formula; space group; method; result; lab value
cobalt gallate; Imma, #74; revTPSS; "lattice parameter a 5.793 Å; lattice constant b 5.982 Å; c-axis length 8.410 Å"; -
aluminum antimonide; F-43m, #216; PBEsol; lattice parameter a 6.160 Å; a = 6.13 Å (single crystal, 300 K)
BeAl6O10; P21/c; r²SCAN; "lattice parameter a 8.918 Å; lattice constant b 13.810 Å; c-axis length 9.547 Å; lattice parameter β 90.02 deg"; -
ferrous iodide; P-3m1, #164; PBE; "lattice parameter a 4.022 Å; c-axis length 7.588 Å"; a = 4.03, c = 6.75 Å (CdI2 type, 298 K)
EuCdGeS4; Ama2, #40; PBE; "lattice parameter a 10.318 Å; lattice constant b 10.237 Å; c-axis length 6.497 Å"; -
RbPb2Br5; I4/mcm, #140; MS2; "lattice parameter a 8.398 Å; c-axis length 14.891 Å"; a = 8.43, c = 14.5 Å (K3_4)
natrotantite (Na2Ta4O11); -; B3LYP; "lattice parameter a 6.265 Å; c-axis length 36.885 Å"; a = 6.209, c = 36.609 Å (natrotantite)
ZrSiS; P4/nmm; PBEsol; "lattice parameter a 3.517 Å; c-axis length 8.037 Å"; a = 3.544, c = 8.055 Å (tetragonal layered, powder XRD)